First-principles data

Formula	measured	Theory	E_form [eV per atom]
calcium magnesium metasilicate diopside	formation enthalpy = -3202 kJ/mol (powder, 298.15 K, mean of solution-calorimetry and phase-equilibrium determinations)	r2SCAN+D3	-3.2